Computed values

[SCAN] HfZrNb2O8 (space group Amm2): density of electronic states g(E) within roughly 0.4 eV on either side of the Fermi level = 0.565 states/eV per atom
[PBEsol] tetragonal WAs (space group #109): atomic volume = 16 Å³ per atom
[PET-OMat-S (machine-learned potential)] monoclinic Ca4GeN4 (space group #14), -1.5% biaxial strain parallel to (010): strain energy E_s = 4.293 meV/atom, average of the two in-plane principal stresses (tension taken as positive) = -2.976 GPa
[PBE] rhombohedral ordered GaAs0.6Sb0.4 (space group #160), +0.5% biaxial strain parallel to (0001): unit-cell parameter a = 4.225 angstrom, cell parameter along the c axis = 51.34 angstrom, density ρ = 5.128 g cm⁻³, mean NN distance = 2.531 angstrom, distance from arsenic to the closest atom in its first coordination shell = 2.485 angstrom, distance from As to its farthest first-shell neighbor = 2.559 angstrom
[PBE] orthorhombic MnRuP (space group #62): maximum spin magnetic moment on a single atom = 3.230 μB
[AM05] orthorhombic ordered NiGe0.25Si0.75 (space group #36): theoretical band gap E_g = 0.0 eV
[PBE] rock-salt ScN, +3% biaxial strain parallel to (111): atomic volume = 12 Å³ per atom [experiment: unstrained ScN (Fm-3m): volume 11.46 Å³/atom (diffraction)]
[PBE] ferroelectric LiTaO3 (space group #161), +0.75% uniaxial deformation along [11-20]: unit-cell parameter a = 5.197 angstrom, cell parameter along the c axis = 13.90 angstrom, density ρ = 7.199 g cm⁻³, mean NN distance = 1.953 angstrom, distance from tantalum to the closest atom in its first coordination shell = 1.921 angstrom, distance from Ta to its farthest first-shell neighbor = 2.098 angstrom [experiment: unstrained LiTaO3 (3m, R3c): density 7.45 g/cm³ (single crystal); unstrained LiTaO3 (rhombohedral, R3c): a = 5.153, c = 13.755 Å]
[PET-MAD-S 1.6 (machine-learned potential)] trigonal Ga3NAsSb (space group #156): atomic volume = 21 Å³ per atom
[r2SCAN] tetragonal RbAgO (space group #139), with the lattice vectors of CsAgO: mean NN distance = 2.342 angstrom, average Rb-site bond length (4 nearest neighbors) = 3.007 angstrom
[LDA] VMoSeTe3 (space group P3m1) (remark: doubtful: it includes the strain energy of another functional's geometry): formation energy = -0.4 eV atom⁻¹
[PBE+D3(BJ)] orthorhombic ordered W0.25Mo0.75S2 (space group #44), +1% biaxial strain parallel to (010): distance from S to its farthest first-shell neighbor = 2.414 angstrom, strain component in the direction normal to (010) = -0.324 %
[PET-OMAD-S (machine-learned potential)] monoclinic SnGeSi (space group #8): formation energy = 0.1 eV atom⁻¹
[PBEsol] rhombohedral Ga4Al3As7 (space group #160): m_e* = 0.05 m_e
[HSE06@PBE] tetragonal ordered Sn0.2Si0.8C (space group #82): theoretical band gap E_g = 2.5 eV
[PBE] tetragonal Al3Ni2 (space group #123), with the lattice vectors of Fe3Ni2: mean NN distance = 2.482 angstrom, average Al-site bond length (12 nearest neighbors) = 2.555 angstrom